CdZnI3Br (space group No. 1)
functional: HSE06+D3(BJ)
calculated energy gap: 3.8 eV

Zr2Pd2AlSb (space group No. 122)
functional: r2SCAN
formation energy: -0.9 eV per atom

AuAgIn3Sn (space group Pmm2), at 4.5 GPa
functional: r2SCAN
a: 4.587 Å
b: 4.594 Å
cell parameter along the c axis: 6.495 Å
density: 9.318 g/cm^3
average distance from each atom to its closest neighbor: 2.808 Å
minimum first-shell distance around Ag: 2.803 Å

Ir5Al4Ge (space group P4/mmm), +1% uniaxial strain along [110]
functional: WC
remark: doubtful
density of states N(E) averaged over approximately E_F ± 0.2 eV: 0.348 states/eV per atom

ScB3N4 (space group No. 6)
functional: HSE06
lowest optical phonon frequency at Γ (imaginary shown as negative): 83.93 cm⁻¹

CuAlSnTe4 (space group No. 82)
functional: PBEsol
lowest optical phonon frequency at Γ (imaginary shown as negative): 51.07 cm⁻¹

CsAg2Br3 (space group No. 71)
functional: SevenNet-0+D3(BJ) (machine-learned potential)
formation energy: -1.0 eV per atom

zircon-type scandium orthovanadate (space group No. 141)
functional: HSE03
calculated minimum direct energy gap: 3.893 eV
lab value: optical gap 3.49 eV (77 K, lowest band of the luminescence excitation spectrum)

CuInGeTe3Se (space group No. 1)
functional: SCAN+rVV10
calculated energy gap: 0.5 eV

MgSbO2F (space group No. 11), +2% uniaxial deformation along [001], cell otherwise fixed
functional: r2SCAN+rVV10+SOC
E(ε) − E(0): 2.410 meV per atom
uniaxial normal stress (compression negative): 2.907 GPa

TaSi (space group No. 62), [001] axis strained uniaxially by +1%
functional: r2SCAN
lowest optical phonon frequency at Γ (imaginary shown as negative): 96.82 cm⁻¹

CsMgRhCl6 (space group No. 149)
functional: HSE06
calculated energy gap: 3.6 eV

CsGeSbI6 (space group No. 149), at 4 gigapascals
functional: PBE0
lowest optical phonon frequency at Γ (imaginary shown as negative): -30.01 cm⁻¹

Nb6PdRh (space group No. 200)
functional: optPBE-vdW
density of states N(E) averaged over approximately E_F ± 0.4 eV: 1.043 states/eV per atom
alloy formation enthalpy from the Pm-3n parent compounds Nb3Rh and Nb3Pd: -0.220 meV per atom

Ti2Co (space group I4/mcm)
functional: PBEsol
calculated energy gap: 0.0 eV
lab value: Ti2Co (Fd-3m): band gap 0 eV (a metal, no gap)

gallium orthovanadate (space group No. 63)
functional: PBEsol
Debye temperature derived from elastic moduli: 532.9 K